First-principles data

crystal & space group & system & functional & remark & result & expt. \\
\hline
Ir2ZnAl & Pm-3m & - & WC & doubtful & density of states within about 0.4 eV of the Fermi energy 0.274 states/eV per atom & - \\
Ta3Pb & I-42m & - & r2SCAN meta-GGA & - & K0 150 GPa & - \\
RbMg4Sb3 & P4/mmm & +0.5% uniaxial strain along [001] & HSE06 hybrid DFT & - & volume 31.5 Å^3/atom & - \\
Na2UF8 & I4/mmm & +3.6% biaxial strain in the (001) plane & DD-r2SCANH & - & calculated VBM–CBM gap 8.41 eV & - \\
HfPdCu & I4mm & -0.5% biaxial strain in the (110) plane & SevenNet-l3i5 (machine-learned potential) & - & volume 15.9 Å^3/atom & - \\
C16H4F6P2Se2 & P-1 & at 1.5 GPa & rVV10 & - & volume 11.8 Å^3/atom & - \\
AlSbSe & P21/m & - & TM & - & electron effective mass m* 0.61 m_e & - \\
CoPtBr6 & C2/m & spins alternating (110) planes & TASK & - & largest atomic spin magnetic moment 2.636 μB & - \\
β-As2Te3 & R-3m & +1.5% biaxial strain in the (0001) plane & DFT-LDA & doubtful: the gap is so narrow that the bands may be crossed or inverted & calculated VBM–CBM gap 0.03 eV & unstrained As2Te3 (amorphous): optical gap = 0.82 eV (298 K, Tauc gap) \\
Sr2CdAg4Ga3 & P-4m2 & - & DFT (PBEsol) & - & volume 21.9 Å^3/atom & - \\
double perovskite Ba2CdWO6 & - & at 3 GPa & SevenNet-l3i5 (machine-learned potential) & - & volume 15.0 Å^3/atom & - \\
Sr3Zn2Sn2 & Immm & +1.5% biaxial strain in the (001) plane & DFT (PBEsol) & - & volume 30.6 Å^3/atom & - \\
C6H4FN3 & Fdd2 & - & DD-r2SCANH+SOC & - & calculated VBM–CBM gap 5.80 eV & - \\
Nb4Ta3Mo2 & P-3m1 & - & r2SCAN meta-GGA & - & crystallographic density Dx 11.74 g cm⁻³; avg. NN distance rNN 2.763 angstrom; cell parameter a 4.644 angstrom; c-axis lattice parameter 8.376 angstrom; first-shell ⟨d⟩ at the Ta site 2.972 angstrom & - \\
TiMoN2 & P4/mmm & - & MACE-MPA-0 (machine-learned potential) & - & lowest optical phonon frequency at Γ (imaginary shown as negative) -162.5 cm⁻¹ & - \\
VFeCoRh & Pmmm & - & DFT-LDA & - & net magnetization 0.28 Bohr magnetons per atom & - \\
A15 V3Pd & Pm-3n & - & SCAN+rVV10 & - & volume 13.4 Å^3/atom & volume = 14.07 Å³/atom (diffraction) \\
C9H6CrO3 (benzene chromium tricarbonyl) & P21/m & at 2 GPa & DD-RSH-CAM & - & calculated VBM–CBM gap 5.84 eV & - \\
ordered Hf0.25Zr0.75O2 & I-42m & -0.75% biaxial strain in the (100) plane & DD-RSH-CAM & - & calculated VBM–CBM gap 6.75 eV & - \\
Nb3Sb2 & R-3m & at 1 GPa & r2SCAN meta-GGA & - & density of states within about 0.2 eV of the Fermi energy 0.648 states/eV per atom & - \\
BaY2FeO6 & R-3 & - & rSCAN & doubtful: it includes the strain energy of another functional's geometry & formation enthalpy -2.80 eV atom⁻¹ & - \\
Sr3Ni2O5 & Immm & - & r2SCAN meta-GGA & - & density of states within about 0.2 eV of the Fermi energy 0.238 states/eV per atom; spin polarisation in the vicinity of the Fermi level -39.27 %; largest atomic spin magnetic moment 0.388 μB & - \\
CsHgAlCl6 & P312 & - & HSE06 hybrid DFT & - & calculated VBM–CBM gap 4.16 eV & - \\
RbAgHgSe2 & I-4m2 & on the lattice of RbAgHgTe2 & HSE06 hybrid DFT & - & calculated VBM–CBM gap 0.80 eV & - \\